First-principles data

PBEsol run on rock-salt zirconium nitride finished: electronic DOS in a window of about ±0.2 eV centered on the Fermi energy = 0.327 states/eV per atom, mean magnitude of the group velocity on the Fermi surface = 10.35 10⁵ m/s
PBE run on β′-ZnAg in Pm-3m, cubic finished: electronic DOS in a window of about ±0.2 eV centered on the Fermi energy = 0.250 states/eV per atom, mean magnitude of the group velocity on the Fermi surface = 14.02 10⁵ m/s, modulus of rigidity (Hill average) = 22.88 GPa, isotropic Young's modulus in the Voigt–Reuss–Hill (VRH) scheme = 63.41 GPa, elastic stiffness constant C11 = 98.96 GPa, elastic stiffness constant C12 = 89.07 GPa; vs lab value: C11 = 101.9 GPa (ultrasonic pulse-echo data of Matsuo 1980)
r²SCAN run on MoReS4, 2D form, both in-plane lattice constants changed by +1.6% (remark: doubtful: the average over energy may be far from the value at the Fermi level itself, and can even change the other way) finished: electronic DOS in a window of about ±0.2 eV centered on the Fermi energy = 0.559 states/eV per atom
PBEsol run on CrFeIr4Ge2 in R-3m, rhombohedral finished: electronic DOS in a window of about ±0.2 eV centered on the Fermi energy = 0.903 states/eV per atom, degree of spin polarisation around E_F = -0.79 %, highest spin magnetic moment among all atomic sites = 2.937 μ_B
PBEsol run on Co3NiGe4 in R3, rhombohedral, under biaxial strain of -0.8% in the (0001) plane (remark: doubtful: the k-mesh, or the interpolation on it, may be too coarse) finished: electronic DOS in a window of about ±0.2 eV centered on the Fermi energy = 0.437 states/eV per atom
revPBE run on Mn3AlC in Pm-3m, cubic, -1.6% strain applied along the [110] axis finished: electronic DOS in a window of about ±0.2 eV centered on the Fermi energy = 0.732 states/eV per atom, degree of spin polarisation around E_F = -41.46 %, highest spin magnetic moment among all atomic sites = 1.337 μ_B; vs lab value: unstrained Mn3AlC (perovskite type, Pm-3m): ordered moment = 1.25 μB (for Mn)
PBEsol run on Mn3GeC in Pm-3m, cubic finished: electronic DOS in a window of about ±0.2 eV centered on the Fermi energy = 0.685 states/eV per atom, degree of spin polarisation around E_F = -37.08 %, highest spin magnetic moment among all atomic sites = 0.918 μ_B
PBEsol+SOC run on GeIn2Te4, 2D form finished: electronic DOS in a window of about ±0.2 eV centered on the Fermi energy = 0.227 states/eV per atom